Computed values

Task: estimate the DFT-PBEsol result for C2 N3 Nb4 Zr1 (P6̄m2) (lattice parameters set to Nb₄VC₂N₃ values).
Answer: computed band gap 0.00 eV

Task: estimate the hybrid DFT (HSE06) result for WMo3Te8 (P-6m2).
Answer: computed band gap 1.13 eV

Task: estimate the DFT (r2SCAN) result for Ge1 Ti1 (F4̄3m) (lattice parameters set to SnGe values).
Answer: computed band gap 0.55 eV

Q: What does HSE06@PBE give for h-BN (P6₃/mmc) (under biaxial strain of +1% in the (0001) plane)?
A: The computed band gap is 4.73 eV.
In experiments on unstrained BN (hexagonal (α-BN), P63/mmc), the band gap is 6.0 eV (approximate).

Task: estimate the rev-vdW-DF2 result for Cl2 N2 Ni1 Zn1 (Amm2) (2 GPa).
Answer: computed band gap 0.00 eV

Task: estimate the rSCAN result for ordered WSe₁.₅Te₀.₅ (P3m1).
Answer: computed band gap 0.85 eV

Task: estimate the HSE06@PBE result for ilmenite-type ZnSiO₃.
Answer: computed band gap 5.50 eV

Task: estimate the hybrid DFT (HSE06) result for Ba1 S3 Zr1 (Pnma) (lattice parameters set to BaZrSe₃ values).
Answer: computed band gap 1.83 eV
When unstrained Ba1 S3 Zr1 (distorted perovskite, Pnma) is measured, the band gap is 1.81 eV (ceramic, 300 K, photoluminescence).

Task: estimate the GW (G0W0@LDA) result for marcasite-type RuP₂ (remark: doubtful: the step to a band edge, which was taken from another method's bands, may not hold here).
Answer: computed band gap 0.66 eV
As measured, it has a band gap of 1.0 eV (powder, 300 K, handbook value).

Task: estimate the DFT-PBEsol result for Mn3 Ru3 Sn2 (P4mm) (lattice parameters set to Mn₃Co₃Sn₂ values).
Answer: computed band gap 0.00 eV

Q: What does rev-vdW-DF2 give for Se4 Sn1 W1 (P2/m) (1 GPa)?
A: The computed band gap is 0.00 eV.

Task: estimate the DFT-PBE result for Al1 Ga2 In1 O6 (Cm) ((010) biaxial strain, ε∥ = +2%, ε⊥ = 0).
Answer: computed band gap 1.84 eV

Task: estimate the DFT-PBEsol result for Ge2 In1 Sb1 Te5 (P3m1) ((0001) biaxial strain, ε∥ = +2.4%, ε⊥ = 0).
Answer: computed band gap 0.00 eV

Q: What does HSE06@PBE give for Ge3 S2 Se2 Sn1 (Pm) (under biaxial strain of +1.5% in the (001) plane)?
A: The computed band gap is 1.52 eV.

Q: What does DFT-PBE give for Al2 Pt1 (P4/mmm)?
A: The computed band gap is 0.00 eV.
Experiment gives Al2 Pt1 (Fm-3m) a band gap of 0 eV (a metal, no gap).

Task: estimate the LDA (VWN) result for NbS2 (R-3m).
Answer: computed band gap 0.00 eV
Measurements on NbS2 (2H, P63/mmc) find a band gap of 0 eV (a metal, no gap).